formula & space group & case & theory & remark & result & experiment \\
\hline
TeO$_2$ & Fdd2, orthorhombic & - & HSE06+D3 & - & calculated direct band gap 5.30 eV; calculated E$_g$^SOC 4.34 eV; density ρ 5.83 g/cm³; ΔE vs. competing phases 31 meV per atom & TeO2 (P41212): optical gap = 3.5 eV; TeO2 (alpha-TeO2 (paratellurite), P41212): smallest direct gap = 3.79 eV (powder, diffuse reflectance spectroscopy); TeO2 (α, P41212): density = 6.02 g/cm³ \\
AgP$_2$ & P2$_1$/c, monoclinic & temperature: 300 & Boltzmann equation in r2SCAN+rVV10 & - & direction-averaged lattice thermal conductivity κ$_L$ at room temperature from dispersion-corrected r2SCAN 1.35 W m-1 K-1; lowest principal lattice thermal conductivity at room temperature from the phonon Boltzmann equation with r2SCAN force constants 1.07 W m-1 K-1; max-to-min anisotropy ratio of the phonon thermal conductivity at room temperature from r²SCAN BTE calculations 1.65; ⟨Γ/ω⟩ (phonon BTE, r2SCAN, 300 K) 2.80 %; off-diagonal share of the lattice thermal conductivity at room temperature from r2SCAN Boltzmann transport 9.00 % & thermal conductivity = 1.2 W/(m K) (polycrystal, 295 K, less the electrons' part, lattice part of the measured thermal conductivity) \\
cubic perovskite SrCoO$_3$ & Pm$\bar{3}$m, cubic & - & r²SCAN & - & intermediate principal plasma energy normalized to the largest 1; planar-surface α$_s$ 42 %; T$_{vis}$ (daylight, 200 nm thick film) 0.00 %; −ε$_1$/ε$_2$ at 555 nm 0.95; reflectance R at λ = 555 nm 56 %; polarization contrast in reflectance at 555 nm 0 points & - \\
(001) Ca$_2$Cu$_3$Zn$_8$Al$_6$ surface & P$\bar{1}$, triclinic & - & r²SCAN & - & surface energy per unit area 1.12 J/m² & - \\
YNiAl$_4$Si$_2$ & R$\bar{3}$m, rhombohedral & - & r²SCAN & - & magnetization M 0.00 μB/atom & - \\
Ru$_3$IrSb$_9$Te$_3$ & R3, rhombohedral & - & r²SCAN & - & bulk elastic modulus 100 GPa & - \\
(331) zincblende RuC surface & - & - & r²SCAN & may be polar & surface energy per unit area 2.41 J/m² & - \\
NaAl$_3$(N$_3$)N$_3$ & Pmn2$_1$, orthorhombic & - & r2SCAN+rVV10 & - & pressure derivative of the average refractive index (dn/dP) 2.71 10⁻³ per GPa; maximum stress-optic coefficient 11.55 per TPa; largest longitudinal-mode acousto-optic figure of merit 1.63 10⁻¹⁵ s³/kg; maximum Brillouin figure of merit n⁷p²/(ρv) 163 10⁻⁹ m² s/kg & - \\